Calculated properties

compound	symmetry	system	method	remark	result	experiment
Co₂Ni₂SiGe	P6̄m2	-	DFT-LDA	-	magnetic moment 0.0 μ_B/atom	-
Ta₂Cr₃NbC₆	Pmmm	-	RPBE	-	density of electronic states g(E) within roughly 0.4 eV on either side of the Fermi level 0.519 states/eV per atom; spin polarization near EF 37.93 %; largest atomic spin magnetic moment 2.037 Bohr magnetons	-
MgZnTe₂	P4̄m2	+2.4% biaxial strain in the (110) plane	SCAN	-	conduction-band effective mass 0.14 m_0	-
SnBi₂Sb₂Te₇	P3̄m1	-	HSE06@PBE	doubtful: the step to a band edge, which was taken from another method's bands, may not hold here	calculated minimum direct band gap 0.288 eV	-
GaAl2N3	Cm	-	r2SCAN meta-GGA	-	calculated band-gap energy 3.7 eV	GaAl2N3 (alloy, P63mc): band gap 4.87 eV (film, optical transmittance and reflectance)
Si₃GeSn₂	Imm2	-	MACE-MPA-0 (machine-learned potential)	-	average volume per atom 25 Å³/atom	-
Cs₂Ge₂Cl₃Br₃	P4̄m2	-	HSE06 hybrid DFT	-	calculated band-gap energy 1.6 eV	-
RuPdNiSi₆	P3m1	-	vdW-DF-C09	-	density of electronic states g(E) within roughly 0.2 eV on either side of the Fermi level 0.263 states/eV per atom	-
TiSiC₂	P3m1	-1% biaxial strain in the (0001) plane	r2SCAN meta-GGA	without LO-TO splitting	top zone-centre optical mode 850 cm⁻¹	-
SrLaCuO₄	I4mm	-	DFT-LDA	-	calculated band-gap energy 0.0 eV	-
CuPt7	Fm-3m	-	MACE-MPA-0 (machine-learned potential)	-	E_form -0.1 eV per atom	-
Hg₅S₄Se	I4̄m2	-	GGA-PBEsol	doubtful	GH 14.89 GPa; Young's modulus E in the Hill approximation 41.15 GPa; C11 85.01 GPa; C12 37.37 GPa; C13 52.67 GPa; C33 68.19 GPa	-
Ti₃GeO₈	P2	-	revPBE	-	conduction-band effective mass 1.60 m_0	-
LaBiAl₂O₆	I4̄2m	+2.4% biaxial strain in the (001) plane	r2SCAN meta-GGA	-	strain energy 11.80 meV per atom; average in-plane stress (σxx + σyy)/2 (tensile > 0) 7.227 GPa	-
W2SSe3	P-3m1	-	PBE+D3(BJ)	-	C33 67.38 GPa; C44 22.52 GPa; Poisson's ratio (Voigt–Reuss–Hill average) 0.193	-
ZrTaC	R3m	-	SevenNet-0 (machine-learned potential)	-	GH 52.26 GPa; Young's modulus E in the Hill approximation 143.8 GPa; C11 293.2 GPa; C12 144.3 GPa; C13 146.9 GPa; C33 280.9 GPa	-
hcp lithium	P6₃/mmc	+3.6% biaxial strain in the (11-20) plane	SevenNet-l3i5 (machine-learned potential)	-	strain energy 2.399 meV per atom; average in-plane stress (σxx + σyy)/2 (tensile > 0) 0.718 GPa	-
La₄Y₂O₉	C2/m	-	r2SCAN meta-GGA	-	average volume per atom 15 Å³/atom	-
C15 NaPt₂	Fd3̄m	-	r2SCAN meta-GGA	-	GH 75.93 GPa; Young's modulus E in the Hill approximation 192.7 GPa; C11 214.2 GPa; C12 100.9 GPa; C44 92.40 GPa; Poisson's ratio (Voigt–Reuss–Hill average) 0.269	-
carbon (C)	Fd3̄m	-3% biaxial strain in the (001) plane	GGA-PBE	-	mh* (harmonic average over directions) 0.327 m_0; strain energy 40.01 meV per atom; average in-plane stress (σxx + σyy)/2 (tensile > 0) -38.50 GPa	C (diamond, Fd-3m): hole mass 1.1 m_e (single crystal, effective mass from Hall data, natural p-type, Hall measurements)
Sc4C2Ge	R3m	on the lattice of In4C2Ge	rev-vdW-DF2	-	density of electronic states g(E) within roughly 0.2 eV on either side of the Fermi level 0.831 states/eV per atom	-
tantalum arsenide (TaAs)	I4₁md	-2.25% biaxial strain in the (001) plane, other dimensions held	GGA-PBE	-	strain energy 25.90 meV per atom; average in-plane stress (σxx + σyy)/2 (tensile > 0) -10.94 GPa	-
RuCoCdAl	P4mm	-	optB88-vdW	-	magnetic moment 0.3 μ_B/atom	-
SrLa₂TiO₆	R32	-	r2SCAN meta-GGA	doubtful: it includes the strain energy of another functional's geometry	E_form -3.2 eV per atom	-